Simulation summary

Q: What does DFT (PBE) give for ordered Ga₀.₄Al₀.₆ (C2/m, no. 12)?
A: The density of states N(E) averaged over approximately E_F ± 0.2 eV is 0.405 states/eV per atom.

Measurements on Rh (Fm-3m) find a shear modulus of 153 GPa, a Young's modulus of 379.06 GPa (fcc), a C11 of 413 GPa (single crystal), a C12 of 194 GPa (fcc, 300 K) and a C44 of 184.1 GPa (single crystal, 300 K).
Task: estimate the GFN1-xTB (tight binding) result for Rh (rhodium).
Answer: arithmetic mean of the Voigt and Reuss shear moduli 83.51 GPa, modulus of elasticity (Hill average) 218.9 GPa, C11 295.7 GPa, C12 140.9 GPa and C44 87.86 GPa

Measurements on CdS (P63mc) find a bulk modulus of 64.3 GPa.
Task: estimate the DFT-LDA result for zinc-blende CdS (F-43m).
Answer: K_0 69 GPa

Task: estimate the DFT (PBE) result for Fe₂PtNi (Cmmm, no. 65) (-3% biaxial strain in the (010) plane).
Answer: magnetic moment 1.56 μ_B/atom

Q: What does DFT (PBE) give for ZnGeNAs (P3m1) (at 7.5 GPa)?
A: The calculated E_gap is 0.00 eV.

Task: estimate the PBE+rVV10L result for AgNiAsCl (R3m, no. 160) (at 5 GPa).
Answer: density of states N(E) averaged over approximately E_F ± 0.2 eV 0.635 states/eV per atom and mean Fermi velocity ⟨v_F⟩ 2.880 10⁵ m/s

Q: What does DFT (PBE) give for α-cesium tin bromide (+2% uniaxial strain along [110], other dimensions held)?
A: The mean nearest-neighbor separation is 3.212 Å, the minimum first-shell distance around Cs is 4.179 Å and the largest Cs–ligand distance in the first coordination shell is 4.263 Å.

Q: What does PBE0@PBE give for Mg₃GeO₄ (Cm, no. 8)?
A: The calculated E_gap is 3.64 eV.

Q: What does MS2 give for ZrAl3-type Pd₃Tl (+1% biaxial strain in the (110) plane)?
A: The strain-induced change in total energy is 1.955 meV atom⁻¹ and the mean in-plane stress (negative in compression) is 2.010 GPa.

Task: estimate the DFT (PBEsol) result for a 2D sheet of MoReS₄.
Answer: a-axis length 3.084 Å, lattice parameter b 5.459 Å, mean nearest-neighbor separation 2.377 Å, out-of-plane distance between the outermost atoms 3.293 Å, minimum first-shell distance around Re 2.361 Å and largest Re–ligand distance in the first coordination shell 2.394 Å

Q: What does DFT (PBEsol) give for ScAl₃O₆ (Pm, no. 6) (on the lattice of GaAl3O6)?
A: The mean nearest-neighbor separation is 1.749 Å and the mean Sc-site bond distance (CN = 4) is 1.950 Å.

Task: estimate the DFT (PBE) result for ordered VW₀.₅Mo₀.₅S₄ (P6̄m2, no. 187).
Answer: density of states N(E) averaged over approximately E_F ± 0.4 eV 0.263 states/eV per atom, spin polarization near E_F -22.02 % and maximum local spin moment 0.987 Bohr magnetons

Task: estimate the DFT (PBE) result for ordered Ca₀.₅Sr₀.₅TiO₃ (Pmm2, no. 25) (-1.5% biaxial strain in the (001) plane) (remark: doubtful).
Answer: conduction-band effective mass 0.72 mₑ

Task: estimate the GW (G0W0@PBE) result for Hf₂SnO₆ (P3̄m1, no. 164).
Answer: calculated E_gap 3.89 eV

Q: What does DFT (r2SCAN) give for Hg4SSeTe2 (P3m1) (on the lattice of Cd4SSeTe2)?
A: The calculated E_gap is 0.00 eV.

In the lab, TiO2 (anatase, I41/amd) shows a refractive index of 2.6 (at 589 nm, natural mineral). In the lab, TiO2 (phase not stated) shows a size of the birefringence of 0.287 (single crystal). In the lab, TiO2 (rutile, P42/mnm) shows an electronic permittivity of 7 (single crystal, direction not clearly stated).
Q: What does r²SCAN+D3(BJ)-ATM give for TiO₂ (titanium dioxide) (Fd3̄m, no. 227)?
A: The mean high-frequency relative permittivity is 2.983, the static refractive index n(0) averaged over directions is 1.727 and the optical birefringence (extraordinary minus ordinary) is 0.000.

In the lab, CuI (cubic, F-43m) shows a density of 5.67 g/cm³ (298 K).
Task: estimate the PBE+D3(BJ) result for CuI (copper(I) iodide) (P3m1, no. 156).
Answer: density 6.240 g/cm³, mean nearest-neighbor separation 2.593 Å, a-axis length 4.071 Å, unit-cell edge length c 21.19 Å and shortest distance between copper and a neighbouring atom 2.590 Å

Q: What does MS2 give for HgMg₂SeTe₂ (I4̄m2, no. 119) (on the lattice of HgCd2SeTe2)?
A: The calculated minimum direct band gap is 0.966 eV.

Task: estimate the DFT-LDA result for Cu2InScO4 (P2/m).
Answer: volume per atom 12.8 Å³ per atom

Task: estimate the PET-OMat-S (machine-learned potential) result for ordered W₀.₅Mo₀.₅O₃ (P4/mmm, no. 123).
Answer: arithmetic mean of the Voigt and Reuss shear moduli 122.2 GPa, modulus of elasticity (Hill average) 306.0 GPa, C11 372.7 GPa, C12 217.8 GPa, C13 30.57 GPa and C33 549.9 GPa

Task: estimate the PBE0 result for α-magnesium hydride (at 16 GPa).
Answer: calculated E_gap 5.70 eV

Q: What does hybrid DFT (HSE06) give for CrTi3ZrN5 (I4mm) (-2.4% biaxial strain in the (001) plane, other dimensions held)?
A: The calculated E_gap is 0.00 eV.

Task: estimate the DFT (PBEsol) result for ordered Hf₀.₂₅Zr₀.₇₅O₂ (I4̄2m, no. 121) (+0.5% uniaxial strain along [110]).
Answer: strain-induced change in total energy 0.175 meV atom⁻¹ and uniaxial stress (tension positive) 1.176 GPa

Task: estimate the DFT (PBEsol) result for Rb2DyCuCl6 (Fm-3m).
Answer: E_f -1.81 eV atom⁻¹

Task: estimate the PBE+D3(BJ) result for TaAs2 (I4/mmm).
Answer: E_f -0.34 eV atom⁻¹

Task: estimate the DFT (PBE) result for Cs2Pb2Cl3I3 (P-4m2).
Answer: a-axis length 6.098 Å, unit-cell edge length c 12.25 Å, density 4.254 g/cm³, mean nearest-neighbor separation 3.220 Å, minimum first-shell distance around I 3.082 Å and largest I–ligand distance in the first coordination shell 3.316 Å

Q: What does SevenNet-l3i5 (machine-learned potential) give for ordered AgTa₀.₅Nb₀.₅O₃ (R3̄, no. 148)?
A: The arithmetic mean of the Voigt and Reuss shear moduli is 60.23 GPa, the modulus of elasticity (Hill average) is 161.3 GPa, the C11 is 254.9 GPa, the C12 is 113.7 GPa, the C13 is 133.0 GPa and the C33 is 237.9 GPa.

Q: What does DFT (PBE) give for Ta₂TiC₃ (P3̄m1, no. 164) (-2.25% biaxial strain in the (11-20) plane) (remark: doubtful: the average over energy may be far from the value at the Fermi level itself, and can even change the other way)?
A: The density of states N(E) averaged over approximately E_F ± 0.2 eV is 0.317 states/eV per atom.

Task: estimate the DFT (PBEsol) result for ordered Ga₁.₅Al₀.₅BN₃ (Cm, no. 8) (at 5 GPa).
Answer: volume per atom 9.1 Å³ per atom

Q: What does DFT (PBEsol) give for CsCl-type MgRh (Pm-3m)?
A: The mean Fermi velocity ⟨v_F⟩ is 5.988 10⁵ m/s.

Task: estimate the RPBE+D3 result for Na2BiSbO4 (C2) (C2 order with 67% unlike pairs) (remark: doubtful: it includes the strain energy of another functional's geometry).
Answer: E_f -1.45 eV atom⁻¹

Q: What does DFT (PBEsol) give for CdHgS2 (P3m1) (-1% uniaxial strain along [0001])?
A: The min. optical phonon freq. at Γ (imag. as negative) is 31.92 cm⁻¹.